Simulation summary

Compound	Symmetry	Method	B0 [GPa]	measured
monoclinic ZrGeO₄	P2₁/c, no. 14	GGA-PBEsol	228	ZrGeO4 (I41/a): bulk modulus = 238 GPa (high-pressure angle-dispersive powder X-ray diffraction)